Computed values

Crystal; Space group; System; Theory; Result; lab value
trirutile NiO6Ta2; -; geometry: r2SCAN+U; mBJ; calculated bandgap energy 4.0 eV; -
calcite-type CCoO3; -; -; r2SCAN; calculated direct band gap 1.52 eV; -
chalcopyrite ZnSiP2; I-42d; -; rVV10; "cell length a 5.437 Å; c 10.576 Å"; a = 5.399, c = 10.45 Å (chalcopyrite, single crystal X-ray diffraction)
C16 Al2Cu; -; -; HSE06; formation energy from the elements -0.1 eV atom⁻¹; formation enthalpy = -9.75 kcal/mol (298 K)
β-O2Pb; P42/mnm, no. 136; -; r2SCAN0; "cell length a 4.926 Å; c 3.346 Å"; a = 4.958, c = 3.388 Å (diffraction)
Cr23C6; Fm-3m; -; r2SCAN+D4; calculated bandgap energy 0.0 eV; band gap = 0 eV (metallic, no gap)
SiI4; Pa-3; -; r2SCAN0; cell length a 12.299 Å; a = 11.99 Å (cubic, X-ray diffraction)
spinel Cr2MnS4; -; -; AM05; "longitudinal elastic wave velocity 5.65 km s⁻¹; transverse speed of sound 2.96 km s⁻¹; Debye temperature θ_D 381 K"; -
Mn3Sn; P63/mmc, no. 194; -; OFR2; Mn spin magnetic moment m_s 2.36 μB; ordered moment = 3 μB (for Mn, by neutron diffraction)
γ-Ge3N4; -; -; optB88-vdW; bulk modulus 212 GPa; bulk modulus = 295 GPa (γ, spinel, equation of state)
B2 AlNi; Pm-3m, no. 221; using the r²SCAN-relaxed structure; RPA; formation energy from the elements -0.6 eV atom⁻¹; formation enthalpy = -120 kJ/mol (B2)
γ-BrCu; F-43m, no. 216; -; r2SCANh; "elastic modulus C33 56.1 GPa; elastic modulus C44 17.0 GPa; elastic modulus C66 17.0 GPa"; C44 = 14.7 GPa